Calculated properties

Co3Pt3Ni in R3m, (11-20) facet, 4.0 Å slab / PBEsol / surface energy per unit area 2.43 J/m2
Cs2SnCl3Br in I4mm / MACE-MPA-0 (machine-learned potential) / average volume per atom 40.9 Å3/atom
huanzalaite (magnesium tungstate), point defect Bi_W, sublattice concentration 1/8 / RS-DDH / calculated largest energy gap near the Fermi level 2.913 eV / calculated electronic gap between occupied and empty levels 0.921 eV / total magnetic moment per cell 1 μB / highest spin moment of any atom 0.395 μB; vs measured: undoped MgWO4 (wolframite, monoclinic, P2/c): band gap = 4.06 eV
Mn2Ta2O7 in C2/m, (010) facet, 8.9 Å slab / r2SCAN (remark: not the ground state) / highest spin moment of any atom 4.304 μB
HfSeHI in R3m / HSE06+D3 / calculated VBM–CBM gap 2.52 eV
NbWTi2O8 in Cmm2, neutral O vacancy (site 4 of 4), 24-atom cell, from the pure elements / HSE06 (remark: doubtful: it includes the strain energy of another functional's geometry) / ΔEf 5.74 eV
RuIr in I41/amd, (110) surface, 8.1 Å film / MS-PBEl (remark: doubtful: it includes the strain energy of another functional's geometry) / surface energy per unit area 3.31 J/m2
Cd5Hg3Se6Te2 in P1 / TPSS / calculated electronic gap between occupied and empty levels 0.038 eV
NaCoNi2O6 in C2/m / HSE12s (remark: doubtful) / conduction-band effective mass 2.81 m_e
Ti3Sn in Pm-3m, point defect Cu_Sn, sublattice concentration 1/8 / LDA (remark: doubtful: it includes the strain energy of another functional's geometry) / energy of substitution 0.95 eV
Hf2V3Co in R-3m, neutral point defect v_Hf, 24-atom simulation cell, with respect to the elemental phases / r2SCAN / ΔEf 4.99 eV
BaAgCrTe3 in P21/m / r2SCAN / cell parameter a 8.394 Å / unit cell dimension b 4.357 Å / length of lattice vector c 10.12 Å
wurtz-stannite copper zinc silicon sulfide, point defect Te_Zn, sublattice concentration 1/4 / r2SCAN / cell parameter a 7.444 Å / unit cell dimension b 6.449 Å / length of lattice vector c 6.185 Å / average distance from the impurity site to the 4 nearest atoms 2.814 Å / per-atom volume change ΔV/V0 3.605 %
In3AlSb4 in P3m1, (11-20) facet, 6.8 Å slab / r2SCAN / calculated VBM–CBM gap 0.87 eV
VNi2Al in Fm-3m / LDA / DOS near EF (about ±0.2 eV) 0.977 states/eV per atom / Fermi velocity averaged over the Fermi surface 2.273 10⁵ m/s
TlGe3SbTe5 in Cm, neutral Tl interstitial, 30-atom cell, from the pure elements / MS2 (remark: doubtful: it includes the strain energy of another functional's geometry) / ΔEf 0.50 eV
TaNi14Zn in P4/mmm, neutral point defect Zn_Ni (site 5 of 5), supercell size: 32 atoms / HSE06 / total magnetic moment per cell 12.97 μB / highest spin moment of any atom 1.205 μB
HfTe2 (hafnium ditelluride) in P63mc, neutral point defect Hf_i, supercell size: 24 atoms / rVV10 / DOS near EF (about ±0.4 eV) 0.470 states/eV per atom
MgCu2SiS2Se2 in Fmm2 / LDA / calculated Eg (direct) 1.021 eV
In2Al5P4As3 in R3m, neutral point defect Al_As (site 3 of 3), supercell size: 42 atoms / r2SCAN / average outward movement of the atoms coordinating the defect site 0.019 Å / maximum atomic displacement in the host lattice 0.248 Å
VWN2 in P3m1, neutral point defect v_W (site 1 of 3), 48-atom simulation cell, with respect to the elemental phases / PET-OMat-S (machine-learned potential) / ΔEf 0.80 eV
BaCuSe2, (001) film, about 9 Å thick (on the ordered crystal's own axes) / HSE06 / workfunction 5.36 eV
TaMoC2 in P-3m1 / HSE06 / DOS near EF (about ±0.4 eV) 0.462 states/eV per atom
Li2O (lithium oxide) in Fm-3m, (311) facet, 9.7 Å slab / PBEsol / ionization potential 4.18 eV